Computed values

With revPBE+D3, we obtain for AsSeI [P2₁/c] a volume of 27 Å³/atom. Experimentally, it has a volume of 30.09 Å³/atom (diffraction).
With B3LYP, we obtain for post-perovskite CaPtO₃ a volume of 12 Å³/atom. Experiment gives it a volume of 11.40 Å³/atom (diffraction).